Simulation summary

Within PBE+D3(BJ), TaPtS4 (P2/m) is found to have a lattice parameter a of 5.480 angstrom, a lattice parameter b of 3.498 angstrom, a c-axis length of 5.977 angstrom, a D_calc of 7.309 g/cm^3, an average nearest-neighbor distance of 2.428 angstrom and an angle β between the conventional lattice vectors a and c of 90.50 °. Within GGA-PBE, Te2V2O9 (Fdd2) (-1% biaxial strain in the (001) plane) is found to have a lattice parameter a of 6.913 angstrom, a lattice parameter b of 28.76 angstrom, a c-axis length of 7.258 angstrom, a D_calc of 4.613 g/cm^3, an average nearest-neighbor distance of 1.791 angstrom and a d_min(V–first shell) of 1.622 angstrom. When Te2V2O9 (Fdd2) is measured, a = 6.794, b = 28.01, c = 7.218 Å (diffraction, on the paper's own axes). tetragonal potassium cobalt nickel fluoride (K2CoNiF6) (No. 123) (ε_biax = +0.5% in the (001) plane) was studied in GGA-PBEsol (remark: doubtful: the run may have ended in a false, metastable or unconverged electronic or spin state), where its lattice parameter a equals 4.013 angstrom, its c-axis length equals 8.052 angstrom, its D_calc equals 3.966 g/cm^3, its average nearest-neighbor distance equals 2.166 angstrom, its d_min(Co–first shell) equals 2.007 angstrom and its maximum first-shell bond length around cobalt equals 2.024 angstrom. orthorhombic zirconium niobium nitride (ZrNb2N3) (No. 71) (ε_biax = -1% in the (001) plane) was studied in r²SCAN, where its lattice parameter a equals 3.120 angstrom, its lattice parameter b equals 4.395 angstrom, its c-axis length equals 9.723 angstrom, its D_calc equals 7.946 g/cm^3, its average nearest-neighbor distance equals 2.198 angstrom and its d_min(Zr–first shell) equals 2.198 angstrom. rhombohedral Zr3Si3N8 (No. 146) (ε_biax = +1.2% in the (0001) plane) was studied in GGA-PBEsol, where its lattice parameter a equals 9.292 angstrom, its c-axis length equals 6.661 angstrom, its D_calc equals 4.701 g/cm^3, its average nearest-neighbor distance equals 1.814 angstrom, its d_min(Si–first shell) equals 1.720 angstrom and its maximum first-shell bond length around silicon equals 1.833 angstrom. monoclinic heptascandium decachloride (No. 12) (ε_biax = -1.5% in the (001) plane) was studied in GGA-PBEsol, where its lattice parameter a equals 18.50 angstrom, its lattice parameter b equals 3.446 angstrom, its c-axis length equals 12.34 angstrom, its D_calc equals 2.828 g/cm^3, its average nearest-neighbor distance equals 2.500 angstrom and its d_min(Sc–first shell) equals 2.419 angstrom. In experiments on Sc7Cl10 (C2/m), a = 18.62, b = 3.537, c = 12.25 Å (single crystal, single-crystal X-ray diffraction, on the paper's own axes). MgZnO2 (R-3m) (-1% uniaxial strain along [0001]) was studied in GGA-PBEsol, where its lattice parameter a equals 3.014 angstrom, its c-axis length equals 14.47 angstrom, its D_calc equals 5.323 g/cm^3, its average nearest-neighbor distance equals 2.108 angstrom, its d_min(O–first shell) equals 2.098 angstrom and its maximum first-shell bond length around oxygen equals 2.137 angstrom. SnSi7C8 (R3m) (+1% biaxial strain in the (0001) plane) was studied in GGA-PBE, where its lattice parameter a equals 3.188 angstrom, its c-axis length equals 62.09 angstrom, its D_calc equals 3.751 g/cm^3, its average nearest-neighbor distance equals 1.906 angstrom, its d_min(Si–first shell) equals 1.858 angstrom and its maximum first-shell bond length around silicon equals 1.943 angstrom. Within GGA-PBE, rhombohedral BAlSb2 (No. 160) is found to have a lattice parameter a of 4.048 angstrom, a c-axis length of 20.41 angstrom, a D_calc of 4.838 g/cm^3, an average nearest-neighbor distance of 2.405 angstrom, a d_min(Al–first shell) of 2.585 angstrom and a maximum first-shell bond length around aluminum of 2.696 angstrom. Within GGA-PBE, trigonal Ga2NP (No. 156) is found to have a lattice parameter a of 3.552 angstrom, a c-axis length of 5.899 angstrom, a D_calc of 4.751 g/cm^3 and an average nearest-neighbor distance of 2.089 angstrom. Within r²SCAN+D3(BJ), trigonal VGe2Sb (No. 156) (at a pressure of 2 GPa) is found to have a lattice parameter a of 3.869 angstrom, a c-axis length of 20.13 angstrom, a D_calc of 6.069 g/cm^3, an average nearest-neighbor distance of 2.552 angstrom, a d_min(Ge–first shell) of 2.418 angstrom and a maximum first-shell bond length around germanium of 2.751 angstrom. orthorhombic lanthanum gallate was studied in GGA-PBEsol, where its lattice parameter a equals 5.500 angstrom, its lattice parameter b equals 7.771 angstrom, its c-axis length equals 5.502 angstrom, its D_calc equals 7.248 g/cm^3 and its average nearest-neighbor distance equals 2.064 angstrom. Experimentally, it has a = 3.875 Å (perovskite, on the paper's own axes) and a density of 7.208 g/cm³ (perovskite, from unit-cell volume). Within GGA-PBEsol, CdZnNb2S7 (C2) (+0.75% biaxial strain in the (001) plane) is found to have a lattice parameter a of 7.518 angstrom, a lattice parameter b of 10.84 angstrom, a c-axis length of 6.363 angstrom, a D_calc of 3.808 g/cm^3, an average nearest-neighbor distance of 2.290 angstrom and a d_min(S–first shell) of 2.200 angstrom. tetragonal intermetallic MnCuZnAl (No. 99) was studied in GGA-PBE, where its lattice parameter a equals 2.756 angstrom, its c-axis length equals 6.955 angstrom, its D_calc equals 6.629 g/cm^3, its average nearest-neighbor distance equals 2.601 angstrom, its d_min(Al–first shell) equals 2.596 angstrom and its maximum first-shell bond length around aluminum equals 2.756 angstrom. Within GGA-PBE, tetragonal cobalt nickel silicide (Co2NiSi6) (No. 139) (ε_biax = +1.6% in the (110) plane) is found to have a lattice parameter a of 3.804 angstrom, a c-axis length of 16.41 angstrom, a D_calc of 4.828 g/cm^3, an average nearest-neighbor distance of 2.329 angstrom, a d_min(Co–first shell) of 2.316 angstrom and a maximum first-shell bond length around cobalt of 2.350 angstrom. BiSbO4 (P-4m2) was studied in GGA-PBEsol, where its lattice parameter a equals 3.661 angstrom, its c-axis length equals 5.706 angstrom, its D_calc equals 8.572 g/cm^3, its average nearest-neighbor distance equals 2.185 angstrom, its d_min(Sb–first shell) equals 2.084 angstrom and its maximum first-shell bond length around antimony equals 2.084 angstrom. Within rev-vdW-DF2, rhombohedral tin zinc sulfide (SnZnS2) (No. 166) (+3% [0001] uniaxial strain) is found to have a lattice parameter a of 3.837 angstrom, a c-axis length of 48.09 angstrom, a D_calc of 4.033 g/cm^3, an average nearest-neighbor distance of 2.465 angstrom, a d_min(Zn–first shell) of 2.297 angstrom and a maximum first-shell bond length around zinc of 2.297 angstrom. Within PBE+U, tetragonal cesium potassium manganese fluoride (Cs2KMnF6) (No. 139) is found to have a lattice parameter a of 6.419 angstrom and a c-axis length of 9.498 angstrom. Experiment gives it a = 6.319, c = 9.257 Å (single crystal, single-crystal X-ray diffraction). Within PBE+D3(BJ), monoclinic ordered Sb2S1.5Te1.5 (No. 12) (ε_biax = -0.75% in the (100) plane) is found to have a lattice parameter a of 20.28 angstrom, a lattice parameter b of 4.041 angstrom, a c-axis length of 6.854 angstrom, a D_calc of 5.728 g/cm^3, an average nearest-neighbor distance of 2.763 angstrom and a d_min(Sb–first shell) of 2.593 angstrom. Within GGA-PBE, orthorhombic ordered InP0.4As0.4Sb0.2 (No. 44) (ε_biax = -3% in the (001) plane) is found to have a lattice parameter a of 4.242 angstrom, a lattice parameter b of 21.26 angstrom, a c-axis length of 6.355 angstrom, a D_calc of 5.260 g/cm^3, an average nearest-neighbor distance of 2.615 angstrom and a d_min(P–first shell) of 2.566 angstrom. Within LDA, rhombohedral calcium lead platinum oxide (CaPbPt3O8) (No. 160) (+1.5% [11-20] uniaxial strain) is found to have a lattice parameter a of 6.245 angstrom, a c-axis length of 15.44 angstrom, a D_calc of 9.083 g/cm^3, an average nearest-neighbor distance of 2.062 angstrom, a d_min(Pt–first shell) of 2.007 angstrom and a maximum first-shell bond length around platinum of 2.034 angstrom. hexagonal strontium stannate (No. 186) was studied in r²SCAN, where its lattice parameter a equals 5.890 angstrom, its c-axis length equals 5.492 angstrom, its D_calc equals 5.119 g/cm^3 and its average nearest-neighbor distance equals 2.151 angstrom. Experimentally, SrSnO3 (perovskite, Pnma) has a density of 6.434 g/cm³ (from unit-cell volume). RbGeBr2I (P4/mmm) was studied in GGA-PBE, where its lattice parameter a equals 5.565 angstrom, its c-axis length equals 5.956 angstrom, its D_calc equals 4.004 g/cm^3, its average nearest-neighbor distance equals 3.052 angstrom, its d_min(Br–first shell) equals 2.783 angstrom and its maximum first-shell bond length around bromine equals 2.783 angstrom. A 2D sheet of BiSbSe3 was studied in GGA-PBE, where its lattice parameter a equals 4.119 angstrom, its average nearest-neighbor distance equals 2.881 angstrom, its thickness d from the bottommost to the topmost atom equals 6.974 angstrom, its d_min(Se–first shell) equals 2.823 angstrom and its maximum first-shell bond length around selenium equals 3.095 angstrom. Within r²SCAN, hexagonal zirconium iron germanide (ZrFe6Ge6) (No. 191) (ε_biax = -2.4% in the (11-20) plane) is found to have a lattice parameter a of 4.991 angstrom, a c-axis length of 7.965 angstrom, a D_calc of 8.181 g/cm^3, an average nearest-neighbor distance of 2.486 angstrom, a d_min(Ge–first shell) of 2.451 angstrom and a maximum first-shell bond length around germanium of 2.735 angstrom. As measured, unstrained ZrFe6Ge6 (P6/mmm) has a = 5.053, c = 8.028 Å (300 K, powder neutron diffraction). orthorhombic ordered In0.4Ga0.6As (No. 44) (ε_biax = -1.6% in the (001) plane) was studied in r²SCAN, where its lattice parameter a equals 4.060 angstrom, its lattice parameter b equals 20.30 angstrom, its c-axis length equals 5.945 angstrom, its D_calc equals 5.513 g/cm^3, its average nearest-neighbor distance equals 2.479 angstrom and its d_min(Ga–first shell) equals 2.443 angstrom. ScInN2 (R-3m) was studied in GGA-PBEsol, where its lattice parameter a equals 3.234 angstrom, its c-axis length equals 31.38 angstrom, its D_calc equals 6.584 g/cm^3, its average nearest-neighbor distance equals 2.266 angstrom, its d_min(N–first shell) equals 2.234 angstrom and its maximum first-shell bond length around nitrogen equals 2.312 angstrom. tetragonal manganese cobalt oxide (Mn3Co9O16) (No. 115) was studied in PBE+U, where its lattice parameter a equals 5.820 angstrom and its c-axis length equals 8.233 angstrom. tetragonal barium hafnium manganese oxide (Ba2HfMnO6) (No. 123) was studied in GGA-PBE (remark: not the ground state), where its lattice parameter a equals 4.122 angstrom, its c-axis length equals 8.050 angstrom, its D_calc equals 7.333 g/cm^3 and its average nearest-neighbor distance equals 2.161 angstrom. Within GGA-PBE, orthorhombic intermetallic CrAuAg (No. 63) is found to have a lattice parameter a of 8.570 angstrom, a lattice parameter b of 5.024 angstrom and a c-axis length of 9.520 angstrom. Within PBE+D3(BJ), tetragonal magnesium tin oxide (MgSn7O8) (No. 107) is found to have a lattice parameter a of 3.852 angstrom, a c-axis length of 37.48 angstrom, a D_calc of 5.872 g/cm^3 and an average nearest-neighbor distance of 2.188 angstrom. Within GGA-PBEsol, monoclinic W3GeSi5 (No. 8) (ε_biax = +2.4% in the (001) plane) is found to have a lattice parameter a of 8.715 angstrom, a lattice parameter b of 3.298 angstrom, a c-axis length of 9.605 angstrom, a D_calc of 9.983 g/cm^3, an average nearest-neighbor distance of 2.621 angstrom and a d_min(Si–first shell) of 2.604 angstrom.